Relaxed structures from a DFT study of Sn on S's site in Sb2S3 (Pnma)

They can include metastable forms and reference structures, such as a clean host or a free molecule. Learned potentials proposed many of the starting structures, and made any amorphous part.

A periodic cell (S35Sb24Sn, charge +5, atomic moments summing to 0.7 μB), relaxed in r2SCAN+rVV10 with forces of up to 0.12 eV/Å left:
60
Lattice="0 0 -11.2231 0 -11.4668 0 -11.522 0 0" pbc="T T T"
Sb -9.467 -6.724 -10.267
S -9.613 -1.34 -10.256
Sb -1.901 -6.758 -10.155
Sb -5.752 -6.689 -10.198
S -1.919 -1.513 -10.234
S -5.735 -1.343 -10.211
S -5.782 -9.12 -9.725
S -9.573 -9.107 -9.641
S -1.878 -9.093 -9.389
Sb -7.683 -2.46 -9.062
Sb -11.444 -2.584 -8.998
Sb -3.875 -2.633 -8.993
S -11.435 -6.234 -8.552
S -3.883 -6.263 -8.521
S -7.639 -6.248 -8.54
Sb -11.428 -8.495 -7.477
S -3.757 -0.636 -7.403
S -0.016 -0.582 -7.386
S -7.681 -0.59 -7.344
Sb -3.869 -8.55 -7.18
Sb -7.664 -8.456 -6.951
S -1.877 -3.675 -6.846
S -5.748 -3.58 -6.647
S -9.568 -3.521 -6.614
S -1.854 -7.679 -5.962
S -9.612 -7.338 -5.94
S -5.713 -7.254 -5.896
Sb -1.862 -1.489 -5.802
Sb -5.681 -1.278 -5.637
Sb -9.558 -1.241 -5.619
Sb -3.943 -4.646 -5.075
Sb -11.359 -4.675 -5.041
Sb -7.651 -4.654 -4.852
S -4.086 -10.203 -4.813
S -7.634 -9.936 -4.478
Sn -1.627 -10.158 -4.321
S -3.713 -2.402 -4.017
S -0.08 -2.433 -3.994
S -7.67 -2.363 -3.876
Sb -5.651 -8.832 -3.408
S -5.702 -5.204 -3.154
Sb -9.39 -8.741 -3.065
S -9.6 -5.254 -3.139
S -1.864 -5.268 -3.041
Sb -1.86 -7.651 -2.576
S -1.908 -10.991 -1.854
S -9.709 -10.918 -1.908
S -5.658 -10.89 -1.828
Sb -9.587 -3.193 -1.657
Sb -5.716 -3.168 -1.661
S -7.744 -7.987 -1.275
Sb -1.878 -3.098 -1.276
S -11.519 -7.856 -0.973
S -3.748 -7.851 -0.992
S -7.641 -4.218 -0.395
S -3.833 -4.307 -0.284
Sb -11.511 -10.296 -0.156
Sb -3.808 -10.274 -0.173
S -11.452 -4.298 -0.24
Sb -7.595 -10.231 -0.116

A periodic cell (S35Sb24Sn, charge +3, atomic moments summing to 0.6 μB), relaxed in r2SCAN+rVV10:
60
Lattice="0 0 -11.2231 0 -11.4668 0 -11.522 0 0" pbc="T T T"
Sb -0.034 -10.326 -11.213
Sb -1.978 -6.953 -10.522
Sb -9.715 -6.896 -10.476
Sb -5.807 -6.818 -10.371
S -1.91 -1.549 -10.173
S -9.592 -1.434 -10.209
S -5.749 -1.416 -10.183
S -5.881 -9.211 -9.661
S -9.64 -9.159 -9.436
S -1.953 -9.17 -9.429
Sb -7.673 -2.513 -8.964
Sb -11.417 -2.588 -8.864
Sb -3.886 -2.616 -8.858
S -7.69 -6.264 -8.697
S -3.957 -6.275 -8.735
S -0.018 -6.256 -8.723
Sb -11.411 -8.365 -7.438
S -3.769 -0.563 -7.406
S -11.504 -0.524 -7.411
S -7.66 -0.534 -7.379
Sb -7.682 -8.292 -7.152
Sb -3.932 -8.346 -7.205
S -1.877 -3.525 -6.74
S -9.545 -3.434 -6.641
S -5.723 -3.44 -6.633
S -2.007 -7.125 -6.097
S -9.631 -7.279 -5.97
S -5.76 -7.193 -5.878
Sb -1.838 -1.296 -5.719
Sb -9.513 -1.183 -5.621
Sb -5.677 -1.15 -5.627
Sb -11.368 -4.603 -4.96
Sb -3.856 -4.464 -4.991
Sb -7.608 -4.584 -4.833
S -3.914 -10.075 -4.701
S -7.691 -9.98 -4.486
Sn -1.424 -10.192 -3.896
S 0 -2.358 -3.946
S -7.657 -2.288 -3.89
S -3.759 -2.239 -3.944
Sb -2.558 -7.478 -3.595
Sb -5.729 -8.919 -3.366
S -1.792 -5.168 -3.162
S -9.557 -5.241 -3.134
S -5.704 -5.17 -3.138
Sb -9.473 -8.911 -3.03
S -9.751 -11.052 -1.837
S -5.738 -10.978 -1.795
S -1.932 -11.18 -1.688
Sb -9.572 -3.207 -1.607
Sb -5.712 -3.171 -1.59
S -7.845 -8.123 -1.226
Sb -1.873 -3.025 -1.175
S -3.81 -8.025 -1.002
S -0.048 -8.042 -0.971
S -7.633 -4.271 -0.356
S -11.448 -4.327 -0.253
S -3.816 -4.332 -0.295
Sb -7.634 -10.392 -0.114
Sb -3.891 -10.306 -0.044

A periodic cell (S35Sb24Sn, charge +3, atomic moments summing to 0.5 μB), relaxed in r2SCAN+rVV10:
60
Lattice="0 0 -11.2231 0 -11.4668 0 -11.522 0 0" pbc="T T T"
Sb -0.048 -10.212 -11.104
Sb -9.642 -6.856 -10.514
Sb -1.957 -6.838 -10.405
Sb -5.846 -6.748 -10.323
S -9.609 -1.434 -10.265
S -1.941 -1.427 -10.277
S -5.76 -1.383 -10.236
S -5.762 -9.231 -9.655
S -1.998 -9.152 -9.491
S -9.646 -9.145 -9.51
Sb -7.691 -2.55 -9.028
Sb -3.831 -2.544 -9.029
Sb -0.009 -2.539 -9.024
S -7.685 -6.302 -8.684
S -3.931 -6.288 -8.657
S -0.049 -6.237 -8.719
S -0.003 -0.518 -7.488
S -7.672 -0.528 -7.447
S -3.828 -0.52 -7.439
Sb -0.043 -8.304 -7.329
Sb -3.863 -8.344 -7.05
Sb -7.708 -8.36 -7.022
S -9.613 -3.514 -6.708
S -1.867 -3.512 -6.681
S -5.745 -3.446 -6.65
S -9.663 -7.203 -5.982
S -1.903 -7.272 -5.934
S -5.799 -7.157 -5.886
Sb -9.507 -1.234 -5.839
Sb -1.968 -1.216 -5.834
Sb -5.738 -1.217 -5.602
Sb -11.487 -4.635 -4.904
Sb -7.618 -4.57 -4.926
Sb -3.823 -4.57 -4.928
S -7.819 -9.906 -4.56
S -3.939 -9.859 -4.496
S -7.689 -2.287 -3.959
S -3.819 -2.293 -3.952
Sn -11.474 -11.131 -3.754
S -11.514 -2.381 -3.804
Sb -5.903 -8.805 -3.33
Sb -9.621 -8.681 -3.184
S -1.93 -5.253 -3.151
S -9.559 -5.249 -3.152
S -5.741 -5.194 -3.162
Sb -2.212 -8.67 -3.017
S -9.695 -10.897 -1.852
S -1.825 -10.922 -1.949
S -5.866 -10.899 -1.803
Sb -9.582 -3.235 -1.629
Sb -5.736 -3.198 -1.626
Sb -1.906 -3.231 -1.625
S -3.826 -8.035 -1.164
S -7.789 -7.99 -1.055
S -0.049 -7.966 -0.956
S -11.5 -4.309 -0.35
S -7.616 -4.302 -0.323
S -3.849 -4.302 -0.328
Sb -4.04 -10.289 -0.036
Sb -7.676 -10.246 -0.015

A periodic cell (S35Sb24Sn, charge +2), relaxed in r2SCAN+rVV10 with forces of up to 0.26 eV/Å left:
60
Lattice="0 0 -11.2231 0 -11.4668 0 -11.522 0 0" pbc="T T T"
Sb -11.499 -10.342 -11.144
Sb -1.94 -6.96 -10.578
Sb -9.678 -6.903 -10.505
Sb -5.786 -6.832 -10.392
S -5.786 -1.397 -10.16
S -1.919 -1.497 -10.136
S -9.588 -1.416 -10.144
S -5.821 -9.196 -9.628
S -1.942 -9.175 -9.465
S -9.586 -9.147 -9.434
Sb -7.675 -2.52 -8.91
S -3.915 -6.261 -8.769
S -0.004 -6.272 -8.758
Sb -3.866 -2.552 -8.848
Sb -11.478 -2.536 -8.835
S -7.662 -6.248 -8.706
Sb -11.402 -8.339 -7.389
S -3.821 -0.53 -7.366
S -11.511 -0.492 -7.344
S -7.646 -0.525 -7.331
Sb -7.667 -8.273 -7.168
Sb -3.894 -8.299 -7.233
S -1.893 -3.469 -6.659
S -9.559 -3.417 -6.583
S -5.719 -3.438 -6.547
S -1.958 -7.107 -6.11
S -9.619 -7.239 -5.966
S -5.74 -7.184 -5.886
Sb -9.545 -1.163 -5.579
Sb -5.724 -1.151 -5.587
Sb -1.881 -1.231 -5.643
Sb -11.41 -4.548 -4.863
Sb -7.622 -4.555 -4.808
Sb -3.83 -4.481 -4.837
S -3.797 -9.959 -4.611
S -7.709 -9.983 -4.515
S -11.501 -2.292 -3.866
Sn -1.196 -10.018 -3.811
S -7.662 -2.276 -3.841
S -3.794 -2.238 -3.815
Sb -2.713 -7.604 -3.645
Sb -5.757 -8.927 -3.326
S -9.567 -5.227 -3.077
S -5.734 -5.173 -3.073
S -1.788 -5.121 -3.079
Sb -9.462 -8.948 -3.027
S -9.684 -11.061 -1.783
S -5.723 -10.993 -1.794
S -1.848 -11.126 -1.667
Sb -5.722 -3.151 -1.561
Sb -9.567 -3.205 -1.547
Sb -1.867 -3.106 -1.368
S -7.804 -8.136 -1.225
S -3.8 -8.074 -1.031
S 0 -8.072 -0.957
S -7.638 -4.268 -0.287
S -3.812 -4.293 -0.281
S -11.455 -4.298 -0.218
Sb -7.578 -10.392 -0.069
Sb -3.807 -10.344 -0.041

A periodic cell (S35Sb24Sn, charge +2, atomic moments summing to 1.2 μB), relaxed in r2SCAN+rVV10 with forces of up to 0.14 eV/Å left:
60
Lattice="0 0 -11.2231 0 -11.4668 0 -11.522 0 0" pbc="T T T"
Sb -0.036 -10.335 -11.169
Sb -9.639 -6.878 -10.497
Sb -1.937 -6.9 -10.534
Sb -5.785 -6.827 -10.399
S -1.926 -1.46 -10.166
S -9.596 -1.416 -10.156
S -5.773 -1.385 -10.163
S -5.71 -9.198 -9.557
S -1.968 -9.147 -9.473
S -9.622 -9.088 -9.328
Sb -11.506 -2.532 -8.893
Sb -7.674 -2.516 -8.91
Sb -3.853 -2.533 -8.91
S -7.627 -6.246 -8.69
S -3.881 -6.231 -8.713
S -0.061 -6.242 -8.712
Sb -11.412 -8.347 -7.439
S -3.826 -0.511 -7.37
S -0.007 -0.505 -7.367
S -7.668 -0.514 -7.345
Sb -3.943 -8.261 -7.216
Sb -7.671 -8.266 -7.133
S -1.895 -3.494 -6.651
S -9.582 -3.438 -6.605
S -5.739 -3.418 -6.575
S -9.629 -7.237 -5.969
S -1.992 -7.148 -5.977
S -5.773 -7.12 -5.867
Sb -1.935 -1.223 -5.697
Sb -9.562 -1.184 -5.617
Sb -5.759 -1.158 -5.589
Sb -11.457 -4.563 -4.864
Sb -7.617 -4.546 -4.845
Sb -3.82 -4.52 -4.84
S -7.781 -9.956 -4.516
S -3.962 -9.9 -4.494
S -11.51 -2.302 -3.862
S -7.67 -2.267 -3.87
Sn -0.485 -10.543 -3.849
S -3.799 -2.259 -3.847
Sb -2.328 -8.192 -3.69
Sb -5.894 -8.829 -3.312
Sb -9.576 -8.816 -3.14
S -9.569 -5.212 -3.094
S -5.738 -5.178 -3.083
S -1.881 -5.187 -3.093
S -9.625 -10.936 -1.753
S -5.836 -10.903 -1.763
S -1.709 -11.112 -1.746
Sb -9.568 -3.207 -1.555
Sb -5.729 -3.164 -1.559
Sb -1.884 -3.162 -1.494
S -3.808 -8.013 -1.088
S -7.775 -8.026 -0.98
S -11.513 -8.027 -0.915
S -11.474 -4.299 -0.268
S -7.634 -4.278 -0.285
S -3.828 -4.273 -0.273
Sb -7.665 -10.327 -0.048
Sb -3.926 -10.218 -0.015

A periodic cell (S35Sb24Sn, charge -1, atomic moments summing to 0.5 μB), relaxed in r2SCAN+rVV10 with forces of up to 0.20 eV/Å left:
60
Lattice="0 0 -11.2231 0 -11.4668 0 -11.522 0 0" pbc="T T T"
Sb -7.723 -10.255 -11.205
Sb -3.847 -10.261 -11.181
Sb -9.62 -6.869 -10.369
Sb -5.752 -6.878 -10.388
Sb -1.893 -6.874 -10.354
S -9.639 -1.493 -10.208
S -5.797 -1.49 -10.241
S -1.951 -1.5 -10.206
S -9.62 -9.139 -9.37
S -5.762 -9.097 -9.27
S -1.907 -9.137 -9.34
Sb -0.028 -2.661 -8.971
Sb -7.705 -2.576 -8.961
Sb -3.877 -2.59 -8.973
S -11.512 -6.198 -8.619
S -7.707 -6.205 -8.592
S -3.812 -6.203 -8.574
S -7.679 -0.558 -7.451
S -3.877 -0.571 -7.455
S -0.016 -0.633 -7.451
Sb -7.635 -8.289 -7.227
Sb -3.841 -8.286 -7.21
Sb -11.51 -8.351 -7.147
S -9.607 -3.541 -6.69
S -5.773 -3.49 -6.659
S -1.927 -3.535 -6.695
S -9.585 -7.209 -5.864
S -5.754 -7.223 -5.858
S -1.886 -7.237 -5.841
Sb -9.649 -1.235 -5.679
Sb -5.771 -1.212 -5.717
Sb -1.913 -1.241 -5.692
Sb -11.516 -4.606 -4.972
Sb -7.685 -4.598 -4.901
Sb -3.836 -4.609 -4.886
Sn -0.005 -10.324 -4.602
S -7.659 -10.094 -4.534
S -3.92 -10.11 -4.539
S -0.014 -2.297 -4.002
S -7.692 -2.33 -3.911
S -3.848 -2.333 -3.919
Sb -5.78 -8.957 -3.352
Sb -2.086 -8.813 -3.389
Sb -9.453 -8.705 -3.449
S -9.624 -5.189 -3.158
S -1.901 -5.199 -3.153
S -5.758 -5.239 -3.133
S -5.767 -10.919 -1.687
S -9.591 -10.8 -1.732
S -1.967 -10.839 -1.709
Sb -9.591 -3.188 -1.62
Sb -5.752 -3.205 -1.646
Sb -1.915 -3.202 -1.614
S -0.014 -7.922 -0.902
S -7.615 -7.95 -0.811
S -3.896 -7.961 -0.81
S -11.509 -4.323 -0.369
S -7.684 -4.31 -0.38
S -3.817 -4.321 -0.371
Sb -11.518 -10.227 -0.052

A periodic cell (S35Sb24Sn, charge +4), relaxed in r2SCAN+rVV10:
60
Lattice="0 0 -11.2231 0 -11.4668 0 -11.522 0 0" pbc="T T T"
Sb -9.52 -6.733 -10.309
S -9.627 -1.342 -10.251
Sb -1.952 -6.76 -10.198
Sb -5.796 -6.692 -10.244
S -1.944 -1.493 -10.208
S -5.771 -1.36 -10.233
S -9.616 -9.112 -9.66
S -5.834 -9.123 -9.744
S -1.913 -9.087 -9.413
Sb -7.703 -2.457 -9.057
Sb -3.919 -2.598 -8.936
Sb -11.456 -2.535 -8.932
S -11.462 -6.209 -8.605
S -7.681 -6.245 -8.578
S -3.941 -6.239 -8.577
Sb -11.513 -8.424 -7.434
S -3.826 -0.605 -7.404
S -0.01 -0.542 -7.374
S -7.686 -0.585 -7.345
Sb -3.879 -8.503 -7.159
Sb -7.704 -8.434 -7.003
S -1.899 -3.612 -6.788
S -5.76 -3.553 -6.642
S -9.587 -3.507 -6.622
S -1.911 -7.472 -6.025
S -9.637 -7.307 -5.955
S -5.758 -7.241 -5.919
Sb -1.906 -1.411 -5.738
Sb -5.703 -1.255 -5.63
Sb -9.575 -1.236 -5.619
Sb -3.952 -4.628 -5.05
Sb -11.384 -4.654 -5.027
S -4.008 -10.136 -4.812
Sb -7.665 -4.659 -4.828
S -7.653 -9.943 -4.508
Sn -1.516 -10.148 -4.265
S -3.775 -2.411 -3.978
S -0.061 -2.438 -3.964
S -7.69 -2.372 -3.868
Sb -5.667 -8.85 -3.418
Sb -9.421 -8.781 -3.09
S -9.609 -5.275 -3.131
S -5.73 -5.24 -3.148
S -1.883 -5.251 -3.045
Sb -1.916 -7.628 -2.629
S -1.946 -11.026 -1.862
S -9.755 -10.941 -1.911
S -5.701 -10.905 -1.853
Sb -9.598 -3.209 -1.659
Sb -5.724 -3.185 -1.669
S -7.785 -8.012 -1.298
Sb -1.895 -3.04 -1.221
S -3.795 -7.865 -1.017
S -0.051 -7.872 -1.013
S -7.654 -4.239 -0.385
S -3.835 -4.298 -0.283
Sb -3.873 -10.289 -0.188
Sb -0.052 -10.3 -0.162
S -11.476 -4.284 -0.235
Sb -7.663 -10.241 -0.106

A periodic cell (S35Sb24Sn, charge +5, atomic moments summing to 0.7 μB), relaxed in r2SCAN+rVV10:
60
Lattice="0 0 -11.2231 0 -11.4668 0 -11.522 0 0" pbc="T T T"
Sb -9.533 -6.718 -10.295
Sb -1.962 -6.762 -10.188
Sb -5.808 -6.681 -10.227
S -1.917 -1.501 -10.216
S -9.603 -1.327 -10.238
S -5.724 -1.335 -10.206
S -9.631 -9.105 -9.668
S -5.851 -9.109 -9.745
S -1.932 -9.089 -9.404
Sb -11.429 -2.571 -8.97
Sb -3.879 -2.629 -8.969
Sb -7.672 -2.448 -9.049
S -11.481 -6.217 -8.589
S -7.696 -6.235 -8.571
S -3.94 -6.242 -8.555
Sb -11.509 -8.448 -7.453
S -3.754 -0.623 -7.397
S -0.017 -0.571 -7.373
S -7.666 -0.575 -7.34
Sb -3.914 -8.515 -7.192
Sb -7.72 -8.422 -6.975
S -1.872 -3.665 -6.84
S -5.739 -3.569 -6.64
S -9.566 -3.507 -6.617
S -1.918 -7.587 -5.993
S -9.665 -7.301 -5.947
S -5.767 -7.232 -5.915
Sb -1.859 -1.481 -5.793
Sb -5.672 -1.266 -5.631
Sb -9.541 -1.237 -5.609
Sb -3.922 -4.641 -5.061
Sb -11.347 -4.668 -5.025
S -4.12 -10.168 -4.829
Sb -7.637 -4.644 -4.838
S -7.689 -9.927 -4.5
Sn -1.675 -10.179 -4.278
S -3.712 -2.397 -4.005
S -0.073 -2.418 -3.988
S -7.664 -2.35 -3.867
Sb -5.712 -8.834 -3.405
Sb -9.453 -8.762 -3.083
S -9.596 -5.241 -3.127
S -5.698 -5.193 -3.145
S -1.867 -5.261 -3.038
Sb -1.915 -7.64 -2.611
S -1.972 -11.021 -1.852
S -9.769 -10.931 -1.909
S -5.726 -10.895 -1.848
Sb -5.714 -3.153 -1.652
Sb -9.593 -3.178 -1.646
S -7.808 -7.995 -1.302
Sb -1.88 -3.046 -1.231
S -3.806 -7.852 -1.022
S -0.061 -7.863 -0.997
S -7.644 -4.202 -0.391
S -3.828 -4.29 -0.278
Sb -3.899 -10.275 -0.187
Sb -0.059 -10.289 -0.157
S -11.456 -4.28 -0.232
Sb -7.693 -10.229 -0.121

A periodic cell (S35Sb24Sn), relaxed in r2SCAN+rVV10 with forces of up to 0.13 eV/Å left:
60
Lattice="0 0 -11.2231 0 -11.4668 0 -11.522 0 0" pbc="T T T"
Sb -9.579 -6.908 -10.477
Sb -5.769 -6.885 -10.468
Sb -1.919 -6.925 -10.525
S -5.769 -1.455 -10.19
S -1.92 -1.464 -10.147
S -9.592 -1.442 -10.132
S -5.638 -9.189 -9.475
S -1.933 -9.165 -9.454
S -9.571 -9.101 -9.31
Sb -11.514 -2.556 -8.872
Sb -7.665 -2.567 -8.924
Sb -3.841 -2.557 -8.893
S -7.604 -6.256 -8.668
S -0.021 -6.263 -8.691
S -3.838 -6.225 -8.718
Sb -11.425 -8.354 -7.415
S -7.633 -0.556 -7.379
S -3.849 -0.543 -7.4
Sb -3.911 -8.283 -7.337
S -11.512 -0.526 -7.35
Sb -7.669 -8.296 -7.189
S -1.885 -3.54 -6.656
S -9.566 -3.451 -6.626
S -5.712 -3.479 -6.585
S -1.922 -7.162 -6.046
S -9.612 -7.274 -5.944
S -5.75 -7.185 -5.883
Sb -9.532 -1.191 -5.62
Sb -5.715 -1.195 -5.644
Sb -1.858 -1.22 -5.624
Sb -11.474 -4.555 -4.909
Sb -7.629 -4.579 -4.827
Sb -3.792 -4.574 -4.834
S -7.843 -10.077 -4.585
S -4.064 -10.043 -4.566
Sn -0.586 -10.293 -4.044
S -11.503 -2.274 -3.916
S -7.663 -2.3 -3.872
Sb -2.506 -8.191 -3.826
S -3.807 -2.318 -3.826
Sb -5.954 -8.892 -3.466
Sb -9.662 -8.838 -3.285
S -9.578 -5.195 -3.098
S -5.743 -5.212 -3.082
S -1.819 -5.16 -3.096
S -1.632 -11.047 -1.802
S -5.816 -10.902 -1.758
S -9.546 -10.898 -1.732
Sb -9.556 -3.208 -1.553
Sb -5.7 -3.173 -1.589
Sb -1.856 -3.149 -1.531
S -3.824 -7.999 -0.985
S -11.467 -8.022 -0.914
S -7.675 -8.004 -0.854
S -11.462 -4.298 -0.273
S -7.635 -4.288 -0.301
S -3.788 -4.292 -0.327
Sb -11.49 -10.346 -0.034
Sb -7.648 -10.334 -0.045
Sb -3.86 -10.24 -0.037

A periodic cell (S35Sb24Sn, charge +4), relaxed in r2SCAN+rVV10 with forces of up to 0.11 eV/Å left:
60
Lattice="0 0 -11.2231 0 -11.4668 0 -11.522 0 0" pbc="T T T"
Sb -2.004 -6.742 -10.253
S -1.939 -1.348 -10.284
Sb -9.568 -6.767 -10.169
Sb -5.728 -6.691 -10.213
S -9.623 -1.498 -10.22
S -5.789 -1.368 -10.244
S -5.734 -9.129 -9.736
S -1.939 -9.097 -9.561
S -9.61 -9.109 -9.429
Sb -3.848 -2.457 -9.075
Sb -0.097 -2.533 -8.962
Sb -7.638 -2.597 -8.935
S -0.054 -6.23 -8.568
S -7.601 -6.259 -8.54
S -3.874 -6.24 -8.534
Sb -0.041 -8.497 -7.486
S -7.707 -0.606 -7.407
S -3.84 -0.588 -7.355
S -0.024 -0.554 -7.392
Sb -7.626 -8.522 -7.137
Sb -3.819 -8.458 -7.006
S -9.616 -3.596 -6.798
S -5.765 -3.556 -6.647
S -1.938 -3.517 -6.631
S -9.61 -7.529 -6.013
S -1.863 -7.403 -5.949
S -5.762 -7.244 -5.896
Sb -9.625 -1.401 -5.727
Sb -5.828 -1.262 -5.636
Sb -1.95 -1.236 -5.634
Sb -7.561 -4.643 -5.051
Sb -0.133 -4.649 -5.06
S -7.549 -10.193 -4.775
Sb -3.847 -4.667 -4.845
S -3.933 -9.926 -4.488
Sn -10.052 -10.024 -4.373
S -11.468 -2.448 -3.975
S -7.758 -2.419 -3.986
S -3.84 -2.386 -3.875
Sb -5.92 -8.833 -3.422
S -1.904 -5.285 -3.155
S -5.788 -5.249 -3.154
Sb -2.174 -8.737 -3.079
S -9.621 -5.263 -3.05
Sb -9.677 -7.629 -2.586
S -1.798 -10.923 -1.962
S -9.642 -10.976 -1.886
S -5.872 -10.897 -1.837
Sb -5.775 -3.2 -1.674
Sb -1.904 -3.223 -1.669
S -3.785 -7.998 -1.261
Sb -9.603 -3.082 -1.242
S -7.772 -7.87 -1.028
S -0.011 -7.863 -0.96
S -3.839 -4.251 -0.394
S -7.648 -4.307 -0.274
S -0.009 -4.32 -0.258
Sb -7.767 -10.306 -0.202
Sb -0.013 -10.322 -0.207
Sb -3.981 -10.234 -0.115

A periodic cell (S35Sb24Sn, charge +3, atomic moments summing to 0.6 μB), relaxed in r2SCAN+rVV10:
60
Lattice="0 0 -11.2231 0 -11.4668 0 -11.522 0 0" pbc="T T T"
Sb -0.008 -10.316 -11.151
Sb -1.909 -6.935 -10.586
Sb -9.661 -6.857 -10.456
Sb -5.739 -6.788 -10.358
S -1.955 -1.516 -10.157
S -9.635 -1.413 -10.197
S -5.826 -1.355 -10.195
S -5.798 -9.248 -9.7
S -1.918 -9.182 -9.504
S -9.566 -9.12 -9.396
Sb -7.716 -2.493 -8.95
Sb -11.52 -2.564 -8.898
Sb -3.894 -2.544 -8.905
S -7.593 -6.259 -8.691
S -3.884 -6.314 -8.726
S -0.018 -6.262 -8.736
Sb -11.347 -8.385 -7.475
S -3.878 -0.502 -7.401
S -0.025 -0.52 -7.396
S -7.696 -0.506 -7.347
Sb -7.631 -8.284 -7.108
Sb -3.888 -8.336 -7.126
S -1.92 -3.511 -6.702
S -9.609 -3.438 -6.597
S -5.77 -3.426 -6.571
S -9.598 -7.236 -6.011
S -1.929 -7.193 -6.028
S -5.703 -7.132 -5.862
Sb -2.014 -1.249 -5.778
Sb -9.586 -1.171 -5.651
Sb -5.798 -1.176 -5.568
Sb -11.485 -4.562 -4.854
Sb -7.664 -4.544 -4.863
Sb -3.873 -4.535 -4.852
S -7.652 -9.869 -4.494
S -3.762 -9.891 -4.537
S -7.695 -2.27 -3.872
S -3.819 -2.273 -3.867
S -0.018 -2.294 -3.849
Sn -0.459 -10.816 -3.705
Sb -2.146 -8.168 -3.645
Sb -5.695 -8.791 -3.35
S -9.592 -5.214 -3.102
S -5.762 -5.185 -3.099
S -1.901 -5.198 -3.102
Sb -9.361 -8.693 -3.038
S -9.856 -10.941 -2.042
S -5.699 -10.931 -1.846
S -1.817 -11.226 -1.66
Sb -5.746 -3.179 -1.568
Sb -9.589 -3.199 -1.547
Sb -1.901 -3.192 -1.47
S -7.771 -8.077 -1.186
S -3.699 -8.064 -1.12
S -11.492 -8.018 -0.925
S -11.477 -4.32 -0.263
S -7.653 -4.282 -0.292
S -3.858 -4.296 -0.263
Sb -7.455 -10.355 -0.09
Sb -3.807 -10.304 -0.105

A periodic cell (S71Sb48Sn, charge -2), relaxed in r2SCAN+rVV10:
120
Lattice="0 11.4668 -11.2231 0 -11.4668 -11.2231 -11.522 0 -11.2231" pbc="T T T"
Sb -9.666 -1.191 -28.049
S -7.631 1.393 -26.984
S -7.681 -2.299 -26.31
Sb -9.457 2.619 -25.753
S -9.615 -5.184 -25.557
S -9.62 6.29 -25.512
S -5.809 0.53 -24.109
S -9.556 0.622 -24.104
Sb -9.604 -3.158 -24.045
Sb -5.784 -3.169 -24.011
S -7.632 3.499 -23.23
S -7.716 -4.266 -22.762
S -7.687 7.192 -22.74
Sb -7.699 1.182 -22.362
Sb -3.822 1.239 -22.346
Sb -9.608 4.585 -21.601
Sb -5.765 4.578 -21.62
Sb -9.685 -6.787 -21.529
S -5.782 -1.455 -21.375
S -1.919 -1.472 -21.359
S -9.612 -1.429 -21.375
S -9.621 9.996 -21.361
S -9.624 -9.126 -20.642
S -9.629 2.333 -20.585
S -1.926 2.34 -20.642
S -5.695 2.363 -20.531
Sb -7.7 -2.529 -20.103
Sb -3.861 -2.543 -20.097
Sb -7.679 8.922 -20.099
S -7.768 -6.171 -19.818
S -3.866 -6.218 -19.847
S -7.679 5.253 -19.84
S -3.775 5.297 -19.813
S -0.008 -0.616 -18.615
S -7.694 -0.498 -18.594
S -3.859 -0.507 -18.615
S -7.68 10.956 -18.616
Sb -7.718 -8.22 -18.374
Sb -7.663 3.217 -18.369
Sb -3.827 3.249 -18.37
Sb -0.012 3.014 -18.099
S -1.929 -3.525 -17.859
S -9.613 7.939 -17.855
S -9.622 -3.407 -17.817
S -5.782 -3.427 -17.837
S -5.763 8.036 -17.833
S -5.793 -7.163 -17.081
S -1.956 -7.206 -17.058
S -9.598 4.259 -17.061
S -5.754 4.302 -17.078
S -9.636 -7.148 -17.03
S -1.907 4.321 -17.029
Sb -5.742 -1.157 -16.866
Sb -5.799 10.309 -16.867
Sb -1.879 -1.193 -16.831
Sb -9.61 -1.145 -16.831
Sb -0.007 -4.602 -16.184
Sb -3.834 -4.567 -16.074
Sb -7.713 6.898 -16.076
Sb -7.693 -4.548 -16.026
Sb -3.858 6.917 -16.024
Sn -0.008 1.188 -15.83
S -3.913 1.396 -15.756
S -3.852 -10.036 -15.688
S -7.696 1.433 -15.688
S -0.01 -2.303 -15.181
S -7.69 -2.275 -15.064
S -3.862 -2.296 -15.09
S -3.852 9.19 -15.062
Sb -5.764 -8.961 -14.456
Sb -5.783 2.509 -14.453
Sb -2.081 2.619 -14.534
Sb -1.94 -8.911 -14.408
Sb -9.61 2.555 -14.411
S -5.783 -5.201 -14.295
S -1.932 -5.182 -14.335
S -5.762 6.266 -14.292
S -1.925 6.288 -14.288
S -1.943 -10.923 -12.889
S -9.612 0.546 -12.89
S -5.744 0.526 -12.889
S -1.993 0.62 -12.881
Sb -9.604 -3.156 -12.771
Sb -5.766 -3.17 -12.789
Sb -1.944 -3.159 -12.82
Sb -1.944 8.31 -12.771
S -3.898 -8.015 -12.178
S -0.014 -7.994 -12.166
S -7.654 3.451 -12.18
S -0.01 3.515 -12.127
S -3.914 3.499 -12.017
S -0.012 -4.227 -11.571
S -3.83 -4.266 -11.537
S -3.858 7.194 -11.515
S -0.01 7.187 -11.534
Sb -0.023 1.242 -11.185
Sb -0.018 -10.226 -11.125
Sb -7.736 1.239 -11.123
Sb -3.866 1.183 -11.143
Sb -5.78 4.575 -10.409
Sb -1.931 4.586 -10.38
Sb -1.86 -6.787 -10.306
S -5.759 -1.457 -10.154
S -1.932 -1.427 -10.152
S -1.921 2.329 -9.372
S -5.853 2.362 -9.316
Sb -3.838 -2.53 -8.883
Sb -0.009 -2.533 -8.884
Sb -0.008 8.819 -8.919
S -0.011 -6.042 -8.728
S -0.016 5.225 -8.606
S -3.849 -0.501 -7.371
S -0.011 -0.491 -7.354
Sb -3.884 3.218 -7.144
Sb -0.013 3.192 -7.119
S -1.923 -3.407 -6.592
Sb -1.93 -1.145 -5.608
Sb -0.016 -4.527 -4.832
S -0.014 1.453 -4.448
S -0.011 -2.25 -3.843
